{"compound": "Ag2SiO3", "space_group": "P212121", "system": "+1.6% uniaxial strain along [010], other dimensions held", "method": "r²SCANh", "calculated bandgap [eV]": 1.8}
{"compound": "AlInO3", "space_group": "#161", "method": "GW (G₀W₀@HSE06)", "calculated bandgap [eV]": 4.8}
{"compound": "GeSiC", "space_group": "Ima2", "method": "r²SCAN+D3(BJ)", "calculated bandgap [eV]": 0.0}
{"compound": "ZnSn2CdO4", "space_group": "#44", "method": "GW (G₀W₀@HSE06)", "calculated bandgap [eV]": 2.1}
{"compound": "TiZr2Se3Te3", "space_group": "#156", "method": "r²SCAN+D3(BJ)", "calculated bandgap [eV]": 0.0}
{"compound": "TaTiVO6", "space_group": "#102", "method": "HSE", "calculated bandgap [eV]": 2.5}
{"compound": "CBrAs", "space_group": "#160", "system": "biaxially strained by -0.5% in the (0001) plane", "method": "HSE06+D3", "calculated bandgap [eV]": 4.0}
{"compound": "AuMn4Ta", "space_group": "#216", "method": "HSE", "calculated bandgap [eV]": 0.0}
{"compound": "HoKRb2F6", "space_group": "#87", "method": "HSE", "calculated bandgap [eV]": 7.2}
{"compound": "Hg3GeO4", "space_group": "#1", "system": "(100)-plane biaxial strain: +1.5%, cell clamped out of plane", "method": "HSE06+D3(BJ)", "calculated bandgap [eV]": 2.7}
{"compound": "CuYO3", "space_group": "#167", "system": "biaxially strained by +1.6% in the (0001) plane", "method": "HSE", "calculated bandgap [eV]": 0.0}
{"compound": "niobium gallium carbide MAX phase", "method": "r²SCAN", "calculated bandgap [eV]": 0.0}
{"compound": "HfPbO4", "space_group": "Cmmm", "method": "DD-PBE0", "calculated bandgap [eV]": 2.7}
{"compound": "vanadium-gallium", "space_group": "#194", "observed": "V3Ga (β, Cr3Si type, Pm-3n): band gap 0 eV (a metal, no gap)", "method": "HISS", "calculated bandgap [eV]": 0.0}
{"compound": "NiCr", "space_group": "#221", "method": "GGA-PBEsol", "calculated bandgap [eV]": 0.0}
{"compound": "Cr5MgS8", "space_group": "#216", "method": "WC", "calculated bandgap [eV]": 0.0}
{"compound": "BaCaAl4O8", "space_group": "Pm", "method": "WC", "calculated bandgap [eV]": 4.3}
{"compound": "In3Fe2", "space_group": "#164", "system": "(0001)-plane biaxial strain: +2%, cell clamped out of plane", "method": "PBEsol+DMFT", "calculated bandgap [eV]": 0.0}
{"compound": "Ir4P4Se3S", "space_group": "#146", "method": "HSEsol", "calculated bandgap [eV]": 2.3}
{"compound": "C16H11BrO", "space_group": "P21/c", "system": "at 1 GPa", "method": "r²SCAN+rVV10", "calculated bandgap [eV]": 1.9}
{"compound": "L12 Rh3V", "system": "(001)-plane biaxial strain: +1.6%, cell clamped out of plane", "method": "HSE", "calculated bandgap [eV]": 0.0}
{"compound": "C6H8B2O4", "space_group": "#2", "system": "biaxially strained by +1.2% in the (010) plane", "method": "evGW@r²SCAN", "calculated bandgap [eV]": 6.5}
{"compound": "AuCd6", "space_group": "#148", "system": "in the Cd6Cu lattice", "method": "GGA-PBEsol", "calculated bandgap [eV]": 0.0}
{"compound": "boron nitride", "space_group": "#216", "system": "+3.6% shear deformation between [110] and [001]", "observed": "unstrained BN (cubic (zincblende), F-43m): band gap 6.0 eV (indirect)", "method": "r²SCAN", "calculated bandgap [eV]": 4.9}
{"compound": "TaScCa2O6", "space_group": "#225", "system": "in the Ca2ScBiO6 lattice", "method": "HSE", "remark": "doubtful: two programs disagree under PBEsol", "calculated bandgap [eV]": 4.7}
{"compound": "In5Ag", "space_group": "#140", "system": "at p = 2 GPa", "method": "GGA-PBEsol", "calculated bandgap [eV]": 0.0}
{"compound": "PdY", "space_group": "#63", "method": "AM05", "calculated bandgap [eV]": 0.0}
{"compound": "Ni5MnP", "space_group": "#123", "method": "WC", "calculated bandgap [eV]": 0.0}
{"compound": "W3SeS", "space_group": "#63", "system": "in the Nb3SeS lattice", "method": "DFT-LDA", "calculated bandgap [eV]": 0.0}
{"compound": "Ta2Nb2SiC2", "space_group": "R3m", "system": "R3m order with 14% unlike pairs", "method": "GGA-PBEsol", "calculated bandgap [eV]": 0.0}
{"compound": "Al2MgTe4", "space_group": "#40", "system": "in the MgGa2Te4 lattice", "method": "sX-LDA", "calculated bandgap [eV]": 1.3}
{"compound": "CuBS2", "space_group": "#122", "observed": "optical gap 3.61 eV (at an unstated temperature, by diffuse reflectance, on a powder)", "method": "HSE", "calculated bandgap [eV]": 2.8}